First-principles data

- PdNiSi2 (space group P21), (100) surface, 13.4 Å film: DFT (PBE) (remark: doubtful: it includes the strain energy of another functional's geometry) surface energy γ 0.74 J/m²
- indium, (0001) slab, about 14 Å thick: DFT-LDA E_vac − E_F 4.15 eV
- tetragonal hafnium dihydride, substitutional tin on the hafnium site (SnHf), 1 in 16: DFT-LDA N(E) within ~0.4 eV of E_F 0.259 states/eV per atom
- NbPt2 intermetallic (space group Immm, no. 71): DFT (PBE) N(E) within ~0.2 eV of E_F 0.561 states/eV per atom, avg. Fermi velocity v_F 6.035 10⁵ m/s
- potassium lithium niobium oxide (KLi4NbO5) (space group P-1, no. 2): DFT (PBE) cell volume per atom 11.3 Å³ per atom
- FeB (space group Cmcm): r2SCAN meta-GGA net magnetization 0.88 μB/atom; vs experiment: FeB (beta-FeB type, Pnma): saturation moment per atom 0.55 μB (4 K, magnetometry)
- rubidium hexachloroplumbate (space group Fm-3m, no. 225), neutral vacant rubidium site (VRb), 36-atom cell: HSEsol calculated largest spacing between adjacent energy levels near the Fermi level 1.692 eV, max. atomic spin moment m_s 0.036 μB
- Al2SbAs (space group P-4m2): DFT (PBE) cell volume per atom 26.7 Å³ per atom
- AgFSSr(100) (space group P4/nmm, no. 129), 8.1 Å film: PBEsol+D3(BJ) E_vac − E_CBM 2.99 eV
- cobalt nickel hydride (CoNi3H4) (space group Pm-3m, no. 221): PET-OMat-S (machine-learned potential) cell volume per atom 6.4 Å³ per atom
- tetragonal zirconia(100), 8.9 Å film: HSE06@PBE E_vac − E_CBM 1.31 eV; vs experiment: ZrO2 (phase not stated): electron affinity 2.4 eV
- magnesium orthosilicate (space group I41/amd, no. 141), substitutional gallium on the silicon site (GaSi), 1 in 4: DFT (PBEsol) unit-cell parameter a 5.761 Å, cell length c 8.171 Å, average of the 4 shortest interatomic distances from the doping site 1.856 Å, volume change per atom 2.953 %